Simulation summary

Within r²SCAN+D3(BJ), a sheet of NbSeTe (two layers, parallel, Se over a hollow) is found to have a lattice parameter a of 3.574 angstrom, an average nearest-neighbour interatomic distance of 2.665 angstrom, a thickness excluding van der Waals radii of 10.18 angstrom and a center-to-center interlayer distance of 6.705 angstrom.
Na2GeO3 (space group Cmc21) was studied in HSE06, where its mean atomic volume equals 13.9 Å^3/atom. Measurements on it find a volume of 13.78 Å³/atom (diffraction).
Within WC, CsRbHfF4Br2 (space group Cm) (superlattice, 1/1 stacking) is found to have an electron effective mass of 3.11 m0.
AgInSeS (space group R3m) (1 + 1 superlattice) was studied in PET-OMat-S (machine-learned potential), where its mean atomic volume equals 21.7 Å^3/atom.
MgZnO2 (space group P4/mmm) (1 + 1 superlattice) was studied in vdW-DF, where its mean atomic volume equals 10.3 Å^3/atom.
AgCu6In (space group P-6m2) was studied in PET-MAD-S 1.6 (machine-learned potential), where its C44 equals 40.78 GPa, its Poisson's ratio (Voigt–Reuss–Hill average) equals 0.378, its longitudinal sound velocity v_l (polycrystalline) equals 4.108 km s⁻¹, its polycrystalline shear wave velocity equals 1.819 km s⁻¹ and its θ_D from elastic constants equals 257.4 K.
Within r2SCAN, Hf2TaNbMn4 (space group P4/mmm) (superlattice, 1/1 stacking) is found to have a net spin moment of 0.13 μB/atom.
Within HSE06, B4 magnesium oxide is found to have a mean atomic volume of 11.8 Å^3/atom. In experiments on MgO (Fm-3m), the volume is 9.34 Å³/atom (diffraction).
Within r2SCAN, Mg2Zn2SSe3 (space group Fmm2) (superlattice, 1/1 stacking) is found to have a theoretical E_gap of 2.58 eV.
AlGaTe2 (space group P4/mmm) (superlattice, 3/3 stacking) was studied in r2SCAN, where its average DOS within approximately ±0.4 eV of the Fermi level equals 0.407 states/eV per atom.
Within HSE06, HgP2 (space group P6_3/mmc) (remark: doubtful: it includes the strain energy of another functional's geometry) is found to have an E_f of 0.05 eV per atom.
LiAuP2 (space group Cc) was studied in MACE-MPA-0 (machine-learned potential), where its E_f equals -0.34 eV per atom.
Within r²SCAN+D3(BJ), Ga2Bi2SeS (space group P2/m) (superlattice, 2/2 stacking) is found to have a mean atomic volume of 27.8 Å^3/atom.
Within PBEsol+DMFT, HfFe4Zn (space group F-43m) is found to have a largest paramagnetic-state d-shell local moment at long times of 0.999 Bohr magnetons, a maximum instantaneous local moment of a d shell of 1.986 Bohr magnetons and a quasi-particle mass in units of the bare band mass of 2.436.
CaSb2O4 (space group C2/m) was studied in HSE06+BSE, where its lowest direct exciton binding energy equals 0.490 eV, its reflectivity at 589 nm equals 17.18 % and its 589 nm refractive index equals 2.416.
Within BEEF-vdW, ZrTaSiGe3 (space group Pmm2) (1 + 1 superlattice) (remark: doubtful: it includes the strain energy of another functional's geometry) is found to have an E_f of -0.22 eV per atom.
Within mBEEF, TiTcPdAl (space group F-43m) (remark: doubtful: it includes the strain energy of another functional's geometry) is found to have an E_f of -0.82 eV per atom.
IrRuO4 (space group P2_1) (superlattice, 2/2 stacking) was studied in MS-PBEl (remark: doubtful: it includes the strain energy of another functional's geometry), where its E_f equals -0.68 eV per atom.
Within PBEsol, Ba2Sr3Pt (space group Immm) is found to have a mean atomic volume of 47.2 Å^3/atom.
Within HSE06, Li2LaBiSe4 (space group P2/m) is found to have an E_f of -1.35 eV per atom.
Within PBEsol, A-gadolinia is found to have a net spin moment of 2.80 μB/atom.
Within PBEsol, MnCoFe2Al8 (space group P4/mmm) (superlattice, 2/2 stacking) is found to have an E_f of -0.36 eV per atom.
Within HSE12s, LiCoIrSi (space group F-43m) (superlattice, 1/1 stacking) is found to have a mean atomic volume of 10.9 Å^3/atom.
Co4Si (space group I4/m) was studied in PBEsol+DMFT, where its largest paramagnetic-state d-shell local moment at long times equals 0.377 Bohr magnetons, its maximum instantaneous local moment of a d shell equals 1.467 Bohr magnetons and its quasi-particle mass in units of the bare band mass equals 1.667.